{"formula": "Br1 Cd1 O4 Re1", "sg": "C2/m, #12", "xc": "r²SCAN", "volume [Å³ per atom]": 21.5}
{"formula": "Cu2 Ga1", "sg": "P-62m, #189", "xc": "r²SCAN", "volume [Å³ per atom]": 12.6}
{"formula": "Br2 Cu3 O4 Ra2", "sg": "I4/mmm, #139", "xc": "r2SCAN+U", "volume [Å³ per atom]": 22.1}
{"formula": "Pd2 Se3", "sg": "C2/m, #12", "xc": "r²SCAN", "volume [Å³ per atom]": 21.0}
{"formula": "Mo1 Sn4 Ti1", "sg": "I4/mcm, #140", "xc": "r²SCAN", "volume [Å³ per atom]": 21.7}
{"formula": "Al2 Cl8 Cs1 In1", "sg": "R-3, #148", "xc": "r2SCAN+rVV10", "volume [Å³ per atom]": 30.0}
{"formula": "Ga3 Sr2", "sg": "Cmcm, #63", "xc": "r²SCAN", "volume [Å³ per atom]": 27.9}
{"formula": "Ag3 Ba2 Ge1", "sg": "Pmm2, #25", "xc": "r²SCAN", "volume [Å³ per atom]": 29.5}
{"formula": "Ce1 S12 Tl4 U3", "sg": "Im-3m, #229", "xc": "r2SCAN+rVV10", "volume [Å³ per atom]": 27.8}
{"formula": "Au1 Cu1 Ni1", "sg": "Cmcm, #63", "xc": "r²SCAN", "volume [Å³ per atom]": 13.2}
{"formula": "Sr2InSi", "sg": "Amm2", "xc": "r²SCAN", "volume [Å³ per atom]": 32.1}
{"formula": "Hf1 S8 Ti4", "sg": "R-3m, #166", "xc": "r²SCAN", "volume [Å³ per atom]": 18.7}
{"formula": "Ag1 Ba2 Pt3 Sb4", "sg": "P-4m2, #115", "xc": "r2SCAN+rVV10", "volume [Å³ per atom]": 24.5}
{"formula": "MnPd5Au2", "sg": "Pbam", "xc": "r²SCAN", "volume [Å³ per atom]": 15.5}
{"formula": "CaMg14Si", "sg": "Amm2", "xc": "r²SCAN", "volume [Å³ per atom]": 22.7}
{"formula": "Ni2 O4 Zn1", "sg": "I41/a, #88", "xc": "r2SCAN+U", "volume [Å³ per atom]": 9.8}
{"formula": "Co1 F6 Ir1", "sg": "R-3, #148", "xc": "r2SCAN+U", "volume [Å³ per atom]": 12.4}
{"formula": "Al4 K1 Na3 Se6", "sg": "C2/m, #12", "xc": "r2SCAN+rVV10", "volume [Å³ per atom]": 24.8}
{"formula": "Mg1 Se8 Ti4", "sg": "R-3m, #166", "xc": "r²SCAN", "volume [Å³ per atom]": 22.4}
{"formula": "K1 Mn1 Pu2 Se4", "sg": "Cmcm, #63", "xc": "r2SCAN+rVV10", "volume [Å³ per atom]": 27.6}
{"formula": "ordered Ba0.5Ca0.5Ag2", "sg": "P6/mmm, #191", "xc": "r²SCAN", "volume [Å³ per atom]": 26.4}
{"formula": "Cl2 Ni1 O6 Se2 Sr2", "sg": "P21/c, #14", "xc": "r2SCAN+U", "volume [Å³ per atom]": 16.2}
{"formula": "Cu1 Ir1 Ti1 Zn1", "sg": "F-43m, #216", "xc": "r²SCAN", "volume [Å³ per atom]": 13.8}
{"formula": "K1 O12 P3 Sn2", "sg": "R-3c, #167", "xc": "r²SCAN", "volume [Å³ per atom]": 13.9, "measured": "K1 O12 P3 Sn2 (R-3): volume = 13.13 Å³/atom (296 K, diffraction)"}